sodium disulfide (No. 2) / GW (G0W0 from HSE06) / computed band gap: 4.3 eV
Mg5SSe4 (Immm) / WC / computed band gap: 1.8 eV
MgLa2TiO6 (No. 148) / DD-r²SCANH / computed band gap: 5.6 eV
TaAu5 (No. 12), at 6 GPa / HSE06 hybrid DFT / computed band gap: 0.0 eV
LiO2Cl (No. 63), at 3 GPa / rVV10 / computed band gap: 2.1 eV
CdSnZn2Te4 (I-4), -1.5% uniaxial strain along [001] / HSE06 hybrid DFT / computed band gap: 0.9 eV
GdCuMnGe2 (No. 119) / r²SCAN+SOC / computed band gap: 0.0 eV
Sr2PbSnO6 (No. 14), at 12 GPa / HSE06 hybrid DFT / computed band gap: 3.0 eV
SiSnO4 (No. 65) / PBEsol+U / computed band gap: 2.0 eV
Al2AsSb (No. 115), -0.5% uniaxial strain along [110] / DD-PBE0 / computed band gap: 1.1 eV
CsKTiF6 (No. 149) / WC / computed band gap: 5.1 eV
Nb3Mo2Rh (P4/mmm) / DFT (PBEsol) / computed band gap: 0.0 eV
SnGe4Si (No. 156) / MS2 / computed band gap: 0.0 eV
Co3NiAl4 (No. 229) / HSE06 hybrid DFT / computed band gap: 0.0 eV
scheelite lutetium orthovanadate, -0.5% biaxial strain in the (110) plane / optB88-vdW / computed band gap: 2.5 eV [experiment: unstrained LuVO4 (I41/amd): band gap 3.8 eV (single crystal)]
Cd2ZrO4 (Pbam) / r²SCAN+D3(BJ)-ATM / computed band gap: 2.1 eV
alpha-V2O5 (Pmmn), -3% biaxial strain in the (100) plane / r²SCANh / computed band gap: 2.9 eV [experiment: unstrained V2O5 (orthorhombic alpha-V2O5, Pmmn): optical gap 2.47 eV (powder, UV-Vis absorption)]
K2AgOBr (No. 123), on the lattice of K2NaOBr / DD-RSH-CAM / computed band gap: 3.4 eV
VZn3 (No. 194) / WC / computed band gap: 0.0 eV
TaVMoRu (P4mm) / r²SCAN-L / computed band gap: 0.0 eV
normal spinel magnesium aluminum oxide / evGW0@r²SCAN / computed band gap: 8.5 eV
ZrAuGa2 (P4/mmm), at 1.5 GPa / HISS / computed band gap: 0.0 eV
MgCdZn3Se5 (No. 160) / DSH / computed band gap: 2.6 eV
In3AlSe6 (No. 146), -1.5% biaxial strain in the (0001) plane / DFT-LDA / computed band gap: 0.0 eV
CaLa2SnO6 (No. 146) / HISS+SOC / computed band gap: 6.4 eV
LaNi2P2 (No. 139), at 5 GPa / SCAN / computed band gap: 0.0 eV [experiment: LaNi2P2 (I4/mmm) at ambient pressure: band gap 0 eV (a metal, no gap)]
HfVPt2 (No. 74) / r²SCAN+SOC / computed band gap: 0.0 eV
Y2ScAg (No. 99), on the lattice of Y2ScZn / DFT-LDA / computed band gap: 0.0 eV
In2PAs (No. 156), -2.4% biaxial strain in the (0001) plane / DFT (PBEsol) (remark: doubtful: the gap is so narrow that the bands may be crossed or inverted) / computed band gap: 0.0 eV
NaAg4Br5 (No. 139), on the lattice of NaAg4Cl5 / HSE06 hybrid DFT / computed band gap: 2.3 eV
Pb2Hg2Zn3Te7 (R3m) / r²SCAN+rVV10 / computed band gap: 0.7 eV
Mo2WSi6 (No. 21) / OFR2 / computed band gap: 0.0 eV